Calculated properties

Formula; Space group; observed; Functional; Remark; Volume per atom [Å3/atom]
Pt₅In; Cmmm, no. 65; -; DFT-r2SCAN; -; 15.9
SnAgAuInBi; P3m1, no. 156; -; DFT-r2SCAN; -; 28.6
Ca₅MgS₆; C2/m, no. 12; -; DFT-PBEsol; -; 21.5
Na2PtI6; R-3; -; rev-vdW-DF2; -; 35.1
Ag₁₂In₂Sn; I4/m, no. 87; -; DFT-PBEsol; -; 17.6
Si₄CGe₃; Cm, no. 8; -; GFN1-xTB (tight binding); -; 19.6
Yb₂Ni₄AsP₃; Amm2, no. 38; -; GAM; -; 13.9
SiSSe; P21/c; -; rVV10; -; 25.3
GdLuO₃; Pnma, no. 62; -; DFT-PBEsol; -; 13.5
CdSiSbAs; I212121; -; mBEEF; -; 26.9
Ti2Cr2Al7Ga5; I-42m; -; DFT-PBEsol; -; 14.8
Heusler TiCo2Sn; Fm-3m; volume = 13.91 Å³/atom (diffraction); SevenNet-l3i5 (machine-learned potential); -; 14.1
InS; P1̄, no. 2; InS (Pnnm): volume = 23.29 Å³/atom (diffraction); rev-vdW-DF2; -; 23.6
InGaAl₈P₈Sb₂; C2, no. 5; -; PET-OMAD-S+D3(BJ) (machine-learned potential); -; 21.7
In₃BNP₃; Cm, no. 8; -; vdW-DF2; -; 20.7
InGa₃As₂Sb₂; Cm, no. 8; -; DFT-r2SCAN; -; 27.2
Cs2IrCl4Br2; I4/mmm; -; DFT-r2SCAN; -; 31.4
CuIrS₂; P2₁/m, no. 11; -; DFT-r2SCAN; -; 18.4
CaYZn₄; Immm, no. 71; -; DFT-r2SCAN; -; 20.6
WMo2O6; P42/mnm; -; DFT-r2SCAN; -; 11.0
Pb3GeO8; P2; -; MACE-MPA-0 (machine-learned potential); -; 13.1
Cs₂CrF₆; Fm3̄m, no. 225; volume = 20.40 Å³/atom (diffraction); DFT-PBEsol; -; 19.6
zinc blende LiCl; -; LiCl (Fm-3m): volume = 17.00 Å³/atom (diffraction); DFT-r2SCAN; -; 20.4
ScZr₂Co; Pnma, no. 62; -; DFT-PBEsol; -; 19.4
CaPtP; P-6m2; -; SevenNet-l3i5 (machine-learned potential); -; 20.2
Fe8Co4SiGe3; P-43m; -; DFT-r2SCAN; -; 11.4
Rb₃Lu₂ScPo₆; C2/m, no. 12; -; DFT-PBEsol; doubtful: it relaxed to a cell whose proportions differ from the given one's by over 8%; 36.8
BaSO₄; Pnma, no. 62; volume = 14.44 Å³/atom (293 K, diffraction); DFT-PBEsol; -; 14.2
MgHg₄SeTe₄; Imm2, no. 44; -; AM05; -; 34.2
W₄MoS₆Te₄; Cm, no. 8; -; r2SCAN+D3(BJ); -; 21.3
TiV3; P4/nmm; -; r2SCAN+rVV10; -; 14.1
ZnAs₂F₁₂; P1̄, no. 2; -; rVV10; -; 12.4